Simulation summary

DFT-PBEsol run on scheelite-type YVO4, -2.4% biaxial strain in the (100) plane finished: V/N = 11.4 Å³/atom [experimental value: unstrained YVO4 (I41/amd): volume = 13.28 Å³/atom (diffraction)]
HSE06+D3 run on C4H5N3O2 (space group P1), -1% uniaxial strain along [010] finished: calculated minimum direct band gap = 3.365 eV, directionally averaged hole effective mass (harmonic mean) = 1.601 mₑ, strain-induced change in total energy = 0.293 meV/atom, uniaxial stress σ (positive in tension) = -0.347 GPa
rVV10 run on MgSn3O4 (space group I4mm) finished: E_f = -1.67 eV/atom
GAM run on Co5Ge3 (space group Cmmm), +1.2% biaxial strain in the (010) plane finished: magnetization M = 0.21 μB per atom